FeMn2S4 (C2/m) was studied in r2SCAN (remark: doubtful: the cell isn't fully relaxed), where its atomic volume equals 16.6 A^3/atom.

Bi3 La2 Pt1 Rh4 (P-4m2, no. 115) was studied in HISS, where its atomic volume equals 21.7 A^3/atom.

Within PBEsol, ordered Ga0.5Al0.5N (Cm, no. 8) is found to have an atomic volume of 10.9 A^3/atom.

Within PBEsol, Cr7 Ir1 (P4/mmm, no. 123) (remark: doubtful) is found to have an atomic volume of 11.7 A^3/atom.

In2 Ti5 (C2/m, no. 12) was studied in r2SCAN, where its atomic volume equals 18.2 A^3/atom.

Within r2SCAN+D3(BJ), silver aluminium selenide (AgAlSe2) (P-4m2, no. 115) (biaxially strained by -1.5% in the (001) plane) is found to have an atomic volume of 23.9 A^3/atom. In the lab, unstrained AgAlSe2 (I-42d) shows a volume of 23.83 Å³/atom (diffraction).

Within PBEsol, Ir3Cu7 (Cm) is found to have an atomic volume of 12.3 A^3/atom.

Within rev-vdW-DF2, beta-tin monoselenide is found to have an atomic volume of 26.8 A^3/atom. Experimentally, SnSe (Fm-3m) has a volume of 27.27 Å³/atom (diffraction).

Within PBEsol, alpha-zinc phosphide (external pressure of 20 GPa) is found to have an atomic volume of 15.0 A^3/atom. When Zn3P2 (P42/nmc) at ambient pressure is measured, the volume is 18.59 Å³/atom (diffraction).

Au1 Pt3 Y2 (P4mm, no. 99) was studied in SevenNet-0 (machine-learned potential), where its atomic volume equals 19.9 A^3/atom.

As1 Ca1 Cu4 Sb1 (Cmmm, no. 65) (external pressure of 6 GPa) was studied in MACE-MPA-0 (machine-learned potential), where its atomic volume equals 16.2 A^3/atom.

Mn3Ge (I4/mmm) was studied in PBEsol, where its atomic volume equals 11.8 A^3/atom.

Fe3 Ni1 (P2/m, no. 10) (uniaxial [100] strain of +1%) was studied in PBEsol, where its atomic volume equals 11.1 A^3/atom.

Within PBEsol, Al2 As5 Ga5 Sb2 (R3m, no. 160) (uniaxial [0001] strain of +1.5%) is found to have an atomic volume of 24.7 A^3/atom.

Within SevenNet-0 (machine-learned potential), Ag1 Ho1 O2 (R-3m, no. 166) (remark: not the ground state) is found to have an atomic volume of 14.5 A^3/atom.

Within r2SCAN, ordered Sr1.5Ca1.5Sn5 (C2, no. 5) is found to have an atomic volume of 30.2 A^3/atom.